Simulation summary

Formula; Space group; System; Method; Remark; Result; experiment
LaFe4Sb12; Im-3; -; DFT (r2SCAN); -; net magnetization 0.00 μ_B/atom; -
GaSe2; P-1; (-122) face; r2SCAN+rVV10; -; surface energy σ 0.27 J/m2; -
In2V2O7; Cm; -; hybrid DFT (HSE06); -; "maximum atomic magnetic moment μ_max 0.76 Bohr magnetons; μ_0M 0.16 T"; -
Na3BO3; P2_1/c; -; DFT (r2SCAN); -; "mass density 2.54 g cm⁻³; formation energy ΔE_cp relative to the most competing phases -73 meV/atom; cohesive energy E_c 4.70 eV per atom"; -
Cs2Ba2O3; P2_1/c; (010) face; DFT (r2SCAN); -; surface energy σ 0.33 J/m2; -
Ti4CrCuGe5; I222; (110) face; DFT (r2SCAN); -; WF 4.93 eV; -
HfWSi; Pnma; -; DFT (r2SCAN); -; volume 16.4 A^3/atom; -
AgHg2AlTe4; I-42m; -; r2SCAN+rVV10; -; "mass density 6.70 g cm⁻³; formation energy ΔE_cp relative to the most competing phases 2 meV/atom; cohesive energy E_c 2.58 eV per atom"; -
In4Ge3O12; P-1; -; r2SCAN+rVV10; -; E_form -1.82 eV per atom; -
B2 FeRh; Pm-3m; -; DFT (r2SCAN); -; bulk modulus 215 GPa; -
C4HN5; P2_1/c; -; r2SCAN+D4; -; volume 12.3 A^3/atom; volume = 12.72 Å³/atom (200 K, diffraction)
MnFeGa2; P4/mmm; -; PBEsol+DMFT at 600 K with a fixed double counting, paramagnetic; -; "DMFT gap in the paramagnetic phase 0.0 eV; maximum root-mean-square z component of the instantaneous local moment in DMFT 3.17 Bohr magnetons; long-time local moment from DMFT 2.84 Bohr magnetons"; -
Nb3SeS3; P2_1/m; -; DFT (r2SCAN); -; "mass density 5.40 g cm⁻³; cohesive energy E_c 5.62 eV per atom; Fermi-level density of states 0.431 per eV per atom"; -
SbSiTe3; R-3; -; r2SCAN+D4; -; "shear elastic modulus 13 GPa; tensile modulus 33 GPa"; -
Sm2WN4; Fddd; -; G0W0 with the Wannier-Mott model (from r2SCAN); "with the binding by the Wannier-Mott model; 4f levels left out"; "calculated G0W0+BSE optical gap 2.27 eV; lowest direct excitonic transition energy from G₀W₀ and the Bethe–Salpeter equation 2.33 eV"; -
YbPdSn2; Cmcm; -; DFT (r2SCAN); -; bulk modulus 75 GPa; -
ZrVO4; P2/c; bands: r2scan; constrained RPA (on r2SCAN's bands without spin); -; "U_cRPA (frontier d bands) 3.2 eV; cRPA Hund's coupling J for the frontier d bands 0.39 eV; cRPA U/W ratio of the frontier d bands 2.15; energy cost of moving an electron between two ions divided by the hopping broadening of its orbitals 2.82"; -
GaAlTe3; Cc; -; r2SCAN+rVV10; -; net magnetization 0.00 μ_B/atom; -
NdRuBr; P-3m1; -; vdW-DF-cx; -; E_form -0.91 eV per atom; -
Mg2SbN3; C2/m; -; DFT (r2SCAN); -; "mass density 5.49 g cm⁻³; formation energy ΔE_cp relative to the most competing phases -17 meV/atom; cohesive energy E_c 3.92 eV per atom"; -
SiSeS; Ima2; -; hybrid DFT (HSE06); -; calculated smallest direct gap 3.48 eV; -
Mg3IrO6; R3; u: 4.7, double counting: following, bands: pbesol, kelvin: 600; PBEsol+DMFT at 600 K with U = 4.7 eV; -; DMFT magnetic-ion character of the band-edge states (lesser of the two edge values, 0 if there is no gap or a broad band defines it) 44 %; -
CoScTe; F-43m; -; hybrid DFT (HSE06); -; calculated smallest direct gap 1.71 eV; -
TeBrCl; P2_1/c; light: 520, lifetime: 1, gap: HSE06, bands: semilocal; AMSET (on r2SCAN's bands); -; "μ_n in the cell 9.6 cm²/(V s); hole mobility (μ_h) of the cell's absorber 1.6 cm²/(V s)"; -